According to SevenNet-0+D3(BJ) (machine-learned potential), Al_Zn in ordered Cd₀.₅Zn₀.₅Te (P3m1) (sublattice concentration 1/9) has an energy of substitution of 0.04 eV. According to DFT (PBE), V_As[0] (site 1 of 3) in ordered AlP₀.₄As₀.₆ (Cm) (30-atom host supercell) has a cell spin magnetic moment of 0.993 Bohr magnetons and a max. atomic spin moment ms of 0.052 Bohr magnetons. According to DFT (PBE), the (101̄0) wurtzite gallium(III) nitride surface (P6₃mc) (8.4-Å-thick slab) has a γ_surf of 1.53 J/m². According to DFT-LDA, the (100) ordered Sn₀.₅Si₀.₅O₂ surface (P4̄2₁m) (9.1-Å-thick slab) has an electron affinity of 6.11 eV. According to DFT (PBEsol), Bi substituting for Mo in LiMoC2 (R-3m) (1 in 7) has an energy of substitution of 6.74 eV. At the DFT (PBEsol) level, a (112̄0)-oriented film of AlAs (aluminium arsenide) (~9 Å thick, outermost As replaced by P) shows a mean nearest-neighbour (NN) spacing of 2.480 Å, a thickness excluding van der Waals radii of 8.741 Å and a nearest-neighbour distance from a substitution site to the rest of the slab of 2.482 Å. At the DFT (PBEsol) level, the (112̄0) B₃N₂P surface (P3m1) (8.3-Å-thick slab) shows a work function φ of 4.59 eV. According to PET-OMat-S (machine-learned potential), the (010) surface of Nb5VN3 (Cm) (13.7 Å film) has a γ_surf of 2.40 J/m². According to r2SCAN meta-GGA, the (010) CHfN₂Ti₂ surface (Imm2) (4.3-Å-thick slab) (remark: doubtful) has an average DOS within approximately ±0.2 eV of the Fermi level of 0.477 states/eV per atom. According to optB88-vdW, the (110) CsCl-type iron rhodium surface (12.8-Å-thick slab) has an average DOS within approximately ±0.2 eV of the Fermi level of 0.912 states/eV per atom, a spin polarization around the Fermi energy of -72.04 % and a max. atomic spin moment ms of 3.294 Bohr magnetons. According to DFT-LDA, the (001) Hf₂N₂O surface (C2/c) (9.6-Å-thick slab) (remark: doubtful: it includes the strain energy of another functional's geometry) has a γ_surf of 2.48 J/m². At the PBEsol0 level, SnO₂ (stannic oxide) (P3₂21) shows a calculated E_gap of 3.97 eV. When SnO2 (P42/mnm) is measured, the band gap is 3.6 eV (300 K, optical). At the DFT-LDA level, the (100) AuZr₂ surface (I4/mmm) (8.3-Å-thick slab) shows a work function φ of 3.75 eV. According to LAK, Fe₆Ge₄Li (R3̄m) (remark: doubtful: it includes the strain energy of another functional's geometry) has an E_f of 0.10 eV atom⁻¹. According to DFT (PBEsol), CoNi₂Rh₃ (R32) has an average DOS within approximately ±0.4 eV of the Fermi level of 1.354 states/eV per atom, a spin polarization around the Fermi energy of -19.37 %, a max. atomic spin moment ms of 1.950 Bohr magnetons and a RhCo–RhNi mixing energy (P6̄m2 endmembers as reference) of -11.23 meV per atom. According to r2SCAN meta-GGA, CGeO₈Si₂ (C2) has a V/N of 11.7 Å3/atom. According to r2SCAN+rVV10, Br substituting for S (site 3 of 3) in Pb3S2Se (P-1) (1 in 12) (remark: doubtful: it includes the strain energy of another functional's geometry) has an energy of substitution of -0.07 eV. According to HSE06@PBE, YTlBr4 (Cmmm) has a calculated E_gap of 3.93 eV. At the PET-OMat-S (machine-learned potential) level, ordered TiNiSn₀.₂₅Ge₀.₂₅Si₀.₅ (Pm) shows a compression modulus of 151 GPa. At the DFT (PBE) level, the (111) surface of Pd (Fm-3m) (17.9 Å film) (remark: doubtful: it includes the strain energy of another functional's geometry) shows a γ_surf of 1.46 J/m². Measurements on Pd (fcc, Fm-3m) find a mean surface energy of 2.1 J/m². According to DFT (PBEsol), the (101̄0) CdMnTe₂ surface (P3̄m1) (7.3-Å-thick slab) (remark: not the ground state) has a work function φ of 4.89 eV. According to r2SCAN meta-GGA, Pb_Sb in a sheet of BiSbSe₂Te (sublattice concentration 1/7) (remark: doubtful) has a work function φ of 5.25 eV. According to PBE0, Te_Br (site 3 of 3) in NbBr₄ (niobium(IV) bromide) (C2/m) (12.5% Te substitution) has a calculated largest energy gap near the Fermi level of 1.498 eV, a calculated energy gap between occupied and unoccupied states of 1.498 eV, a cell spin magnetic moment of 1 Bohr magnetons and a max. atomic spin moment ms of 0.438 Bohr magnetons. According to PET-MAD-S 1.6 (machine-learned potential), In3Ga2AlAsN5 (P3m1) has an elastic tensor component C44 of 53.92 GPa, a highest zone-center phonon frequency of the computed cell of 784.1 1/cm and an In₃Ga₂AlAs₆–In₃Ga₂AlN₆ mixing energy (P3m1 endmembers as reference) of 156.8 meV per atom.